Computed values

Task: estimate the r²SCAN+rVV10 result for In₂CoTe₄ (space group P3m1).
Answer: volume 31.5 Å³ per atom

Q: What does r²SCAN+U give for BaCr2RuO6 (space group P-1)?
A: The volume is 11.6 Å³ per atom.

Q: What does r²SCAN give for SnInAu₂ScTh (space group P3m1)?
A: The volume is 23.4 Å³ per atom.

Task: estimate the r²SCAN+rVV10 result for Mo₂Sb₃P₂ (space group C2/m).
Answer: volume 21.3 Å³ per atom

Task: estimate the r²SCAN result for AlFePt₂ (space group I4/mmm).
Answer: volume 14.1 Å³ per atom

Q: What does LAK give for CaLiP (space group P6₃/mmc)?
A: The volume is 19.3 Å³ per atom.

Q: What does r²SCAN+rVV10 give for Bi₉AgLi₂₆ (space group P6₃/mcm)?
A: The volume is 20.9 Å³ per atom.

Task: estimate the r²SCAN result for dimolybdenum nitride (space group P6₃/mmc) (non-spin-polarized).
Answer: volume 12.0 Å³ per atom
Measurements on Mo2N (I41/amd) find a volume of 11.76 Å³/atom (diffraction).

Task: estimate the r²SCAN result for Ir2PdGe (space group Immm).
Answer: volume 14.6 Å³ per atom

Q: What does r²SCAN+U+rVV10 give for SnTi₂O₄ (space group P2₁/c)?
A: The volume is 11.9 Å³ per atom.

Task: estimate the r²SCAN+rVV10 result for GaC (space group P6/mmm).
Answer: volume 13.6 Å³ per atom

Q: What does r²SCAN+rVV10 give for MgCN2 (space group R-3m)?
A: The volume is 10.8 Å³ per atom.

Task: estimate the r²SCAN+rVV10 result for Sb₂SiS₅ (space group P2₁/c).
Answer: volume 26.5 Å³ per atom

Task: estimate the r²SCAN result for WMoN4 (space group Pmma).
Answer: volume 9.5 Å³ per atom

Q: What does r²SCAN give for Cu₆Y₅ (space group Cmmm)?
A: The volume is 20.7 Å³ per atom.

Task: estimate the r²SCAN result for InGe (space group F-43m).
Answer: volume 29.1 Å³ per atom

Q: What does r²SCAN give for Co₄Fe₈Ba₃K₃As₁₂ (space group Cmmm)?
A: The volume is 21.1 Å³ per atom.

Task: estimate the r²SCAN result for IrRu₂O₅ (space group Pmn2₁).
Answer: volume 10.8 Å³ per atom

Task: estimate the r²SCAN+rVV10 result for AcSbS₃ (space group P2₁/c).
Answer: volume 25.5 Å³ per atom

Q: What does r²SCANh give for Cu₂SrO₂ (space group I4₁/amd)?
A: The volume is 14.6 Å³ per atom.

Task: estimate the r²SCAN+rVV10 result for RhOSe (space group C2/c).
Answer: volume 14.6 Å³ per atom

Task: estimate the r²SCAN+U result for InMnYO₅ (space group P4/nmm).
Answer: volume 11.9 Å³ per atom

Task: estimate the r²SCAN+rVV10 result for TlKBr₄ (space group I4₁/a).
Answer: volume 34.8 Å³ per atom

Q: What does r²SCAN+rVV10 give for CoGeMo₂Se₆ (space group Pm)?
A: The volume is 20.1 Å³ per atom.